S2O2Cl6 (P-1, #2) by r²SCAN+D4 => calculated E_gap 3.29 eV
Pd-Cu-Au compound PdCu3Au2 (P4/nmm, #129) by DFT (r2SCAN) => calculated E_gap 0.00 eV
Hf-Ir compound HfIr2 (Pnma, #62) by DFT (r2SCAN) => calculated E_gap 0.00 eV
aluminum titanium tantalum oxide (AlTiTaO6) (P2, #3) by DFT (r2SCAN) => calculated E_gap 2.74 eV
cesium selenide (Cs2Se) (P4/mmm, #123) by hybrid DFT (HSE06) => calculated E_gap 1.70 eV
Bi3SbO7 (P-1) by DD-r²SCANH with spin-orbit coupling => calculated E_gap 3.84 eV; vs measured: band gap = 2.71 eV (powder, UV-vis diffuse reflectance)
Se8S2Cl4 (P1, #1) by r²SCAN+rVV10 => calculated E_gap 1.66 eV
TaO2F (P3121) by hybrid DFT (HSE06) => calculated E_gap 4.74 eV; vs measured: TaO2F (Pm-3m): optical gap = 4.1 eV (powder, diffuse reflectance)
LuSBr (P4/nmm, #129) by DD-r²SCANH with spin-orbit coupling => calculated E_gap 1.44 eV
SrCeN2 (R3m) by hybrid DFT (HSE06) => calculated E_gap 0.00 eV
VTeS (C2/m, #12) by DFT (r2SCAN) => calculated E_gap 0.00 eV
Mn-Pd-Sn compound Mn2PdSn (F-43m, #216) by DFT (PBE) => calculated E_gap 0.00 eV